DFT results

TaWMo2 (P4/mmm), neutral Mo vacancy, 32-atom cell, from the pure elements by MACE-MPA-0 (machine-learned potential) -> defect formation energy 3.52 eV
LuNbO8Si2 (I-4), neutral vacant Lu site, 60-atom supercell by DFT (LDA) -> net spin moment of the cell 3.003 μB, largest spin moment on one atom 0.270 μB
zircon-type CrLuO4 (110) surface, 4.9 Å thin film by hybrid DFT (HSE06) -> ionization potential 7.07 eV
ordered Sr0.5Ca2.5Zn2 (P4/mmm) by PET-OMat-S (machine-learned potential) -> lowest optical phonon at the zone centre (negative if imaginary) 36.37 cm⁻¹
AgHgPS4 (Pc), neutral P-on-Hg antisite, 28-atom cell by DFT (r2SCAN) -> net spin moment of the cell 1 μB, largest spin moment on one atom 0.213 μB
Ta2W2SSe7 (Pm), neutral Cu interstitial, 24-atom cell by r2SCAN+rVV10+SOC -> density of states within about 0.4 eV of the Fermi level 0.372 states/eV per atom
BrCl5PdTl2 (I4mm) by DFT (PBEsol) (remark: doubtful) -> mean electron mass 0.50 electron masses
MgZn2S3 (Imm2) by sX-LDA -> calculated smallest direct gap 3.248 eV
NaRhS2 (11-20) surface (P-3m1), 10.8 Å thin film by DFT (r2SCAN) -> electron affinity 4.32 eV
MoGeSi (P4/nmm) by DFT (PBEsol) -> lowest optical phonon at the zone centre (negative if imaginary) 141.4 cm⁻¹
Au2MgMn (110) surface (P4/mmm), 4.5 Å thin film by hybrid DFT (HSE06) (remark: doubtful) -> density of states within about 0.2 eV of the Fermi level 0.364 states/eV per atom, spin polarisation near the Fermi level -15.64 %
ZrCo2P2, (100) film, about 7 Å thick (on the ordered crystal's own axes), with Cu for the outermost Co by DFT (r2SCAN) -> calculated band gap 0.00 eV
InLaO3 (11-20) surface (P6_3/mmc), 7.6 Å thin film by DFT (PBEsol) -> electron affinity 2.97 eV
ZnTe (F-43m), Cd substituting for Zn, 12.5% Cd by DFT (LDA) -> calculated widest gap near the Fermi level 1.158 eV, calculated gap between filled and empty levels 1.158 eV [lab value: undoped ZnTe (F-43m): band gap 2.39 eV (2 K)]
Ba2YAuO6 (Fm-3m), neutral Y-on-Au antisite, 40-atom cell by DFT (r2SCAN) -> mean outward shift of the defect site's first shell of neighbours 0.121 Å, largest shift of a host atom 0.409 Å
ordered W0.5Mo0.5S0.5Se1.5 (P2/m) by GFN1-xTB (tight binding) (remark: doubtful: it relaxed to a cell whose proportions differ from the given one's by over 8%) -> calculated widest gap near the Fermi level 1.168 eV, calculated gap between filled and empty levels 1.168 eV
Li2O (P42/mnm), (100) surface, 10.7 Å film by DFT (PBEsol) -> electron affinity 1.06 eV
GeRhZr4 (100) surface (I422), 6.5 Å thin film by r2SCAN+SOC -> work function 3.19 eV
AlF6NaTl2 (Fm-3m), Zn dopant on a Tl site, 1 of 8 replaced by DFT (r2SCAN) -> substitution energy 2.29 eV
BiO3Y (0001) surface (R-3), 4.9 Å thin film by hybrid DFT (HSE06) -> ionization potential 3.67 eV
ordered Hg0.5Zn0.5Se0.5Te0.5 (R3m), neutral vacant Hg site (next to 3 Se and 1 Te), 32 atoms per supercell, pure elements as reference by DFT (PBEsol) -> defect formation energy 1.84 eV
CuLaS2 (11-20) surface (P3m1), 10.1 Å thin film by hybrid DFT (HSE06) -> ionization potential 4.78 eV
Ag2Au6Cu2Mn (C2/m) by MACE-MPA-0 (machine-learned potential) -> bulk modulus 117 GPa
Hf3N8Sc5 (R-3m), F dopant on a N site (next to 2 Hf and 4 Sc), 1 of 16 replaced by r2SCAN+D3(BJ)-ATM -> density of states within about 0.4 eV of the Fermi level 0.236 states/eV per atom